First-principles data

When the (110) facet of cubic AlSc2Mg in Fm-3m (4.9-Å-thick slab) is calculated with SevenNet-l3i5 (machine-learned potential), the surface formation energy is 0.85 J/m2. Experiment gives Li3Sb (P63/mmc) a band gap of 1.0 eV (hexagonal, n-type photocathode). When hexagonal trilithium antimonide is calculated with WC, the calculated electronic band gap is 0.43 eV. When the (010) surface of Ga2AlAs2Sb in Cm (4.2 Å film) is calculated with PBEsol+D3, the ionization potential is 5.14 eV. When the (11-20) facet of CoPdO2 delafossite (8.4-Å-thick slab) is calculated with DFT (LDA), the average nearest-neighbour interatomic distance is 1.867 Å, the film thickness t from the outermost nuclear positions is 6.922 Å and the separation of the closest pair of atoms is 1.806 Å. We ran MACE-MPA-0 (machine-learned potential) on the (001) facet of tetragonal scheelite bismuth orthovanadate in I41/a (8.7-Å-thick slab) and found that its surface formation energy is 0.32 J/m2. We ran DFT (LDA) on the (100) surface of YSc5N6 in C2/m (9.6 Å film) and found that its average nearest-neighbour interatomic distance is 2.089 Å, its film thickness t from the outermost nuclear positions is 8.005 Å and its separation of the closest pair of atoms is 1.994 Å. In the lab, HfO2 (P21/c) shows a volume of 11.53 Å³/atom (diffraction). When baddeleyite-type hafnium dioxide is calculated with SevenNet-l3i5+D3(BJ) (machine-learned potential), the volume is 11.5 Å3/atom. We ran DFT-PBE on substitutional As on the S site (As_S) (site 1 of 4) in orthorhombic Mn2LiNaS4 in Pmm2 (6.25% As doping) (remark: not the ground state) and found that its total magnetization of the cell is 30.54 μ_B and its highest spin magnetic moment among all atomic sites is 3.850 μ_B. We ran PBE+D3(BJ) on a sheet of W3S5Te in Cm (1 layer) (remark: doubtful) and found that its conduction band minimum below the vacuum level is 3.38 eV. Experimentally, BaO (Fm-3m) has an ionisation energy of 5 eV (photoemission threshold). We ran DFT-PBE on the (110) facet of B1 baria (5.9-Å-thick slab) and found that its ionization potential is 2.52 eV. When a neutral Zr monovacancy (V_Zr) (next to 4 C and 2 O) in tetragonal Zr2CO in P4/mmm (32-atom supercell, elemental reference states) is calculated with DFT-r2SCAN, the energy of formation is 4.01 eV. Experimentally, bulk TiO2 (anatase, I41/amd) has a smallest direct gap of 3.5 eV. When the (010) facet of orthorhombic titanium(IV) oxide (TiO2) in Pnma (3.8-Å-thick slab) is calculated with DFT-PBE, the calculated direct gap Eg,dir is 3.612 eV. We ran DFT-PBEsol on substitutional In on the Cd site (In_Cd) in cubic perovskite caesium cadmium fluoride in Pm-3m (1/8 substitution) (remark: doubtful) and found that its average distance from the impurity site to the 6 nearest atoms is 2.162 Å. We ran DFT-PBEsol on the (001) facet of tetragonal Ta2ZrC3 in I4/mmm (13.5-Å-thick slab) and found that its surface formation energy is 1.88 J/m2. In experiments on Ga2PAs (alloy, F-43m), the band gap is 2.0 eV (300 K). We ran HSE06@PBE on CuPt-ordered Ga2PAs in R3m and found that its calculated largest eigenvalue gap in the neighborhood of the Fermi level is 1.797 eV and its calculated HOMO-LUMO gap is 1.797 eV. We ran DFT-r2SCAN on GeSc2Se4 in I-4m2 and found that its calculated electronic band gap is 0.78 eV. In experiments on undoped CdS (P63mc), the band gap is 2.4 eV (295 K). We ran DFT-PBE on substitutional Br on the S site (Br_S) in wurtzite cadmium(II) sulfide (1/18 substitution) and found that its calculated largest eigenvalue gap in the neighborhood of the Fermi level is 1.053 eV and its calculated HOMO-LUMO gap is 0.000 eV. We ran rSCAN on MnNiAs2O6 in R3m (remark: doubtful: it includes the strain energy of another functional's geometry) and found that its E_form is -1.40 eV per atom. We ran vdW-DF-C09 on the (110) surface of V in Im-3m (12.6 Å film) and found that its density of states N(E) averaged over approximately EF ± 0.2 eV is 1.631 states/eV per atom. Measurements on In2O3 (Ia-3) find an ionisation energy of 8.15 eV. We ran HSE06@PBE on the (0001) surface of corundum-type In2O3 in R-3c (9.8 Å film) and found that its ionization potential is 7.62 eV. We ran DFT-PBE on the (010) facet of orthorhombic Ta2HfV2C5 in Imm2 (4.4-Å-thick slab) and found that its calculated electronic band gap is 0.00 eV. We ran DFT-r2SCAN on the (10-10) facet of hexagonal molybdenum mononitride (MoN) in P63/mmc (12.4-Å-thick slab) and found that its density of states N(E) averaged over approximately EF ± 0.2 eV is 0.496 states/eV per atom. When the (110) facet of orthorhombic Zn2NiPt in Pmmm (10.7-Å-thick slab) is calculated with DFT-PBEsol, the surface formation energy is 1.62 J/m2. We ran DFT-PBEsol on the (010) surface of Mn2PAs in Pmc21 (5.9 Å film) and found that its average nearest-neighbour interatomic distance is 2.249 Å, its film thickness t from the outermost nuclear positions is 4.758 Å and its separation of the closest pair of atoms is 2.170 Å.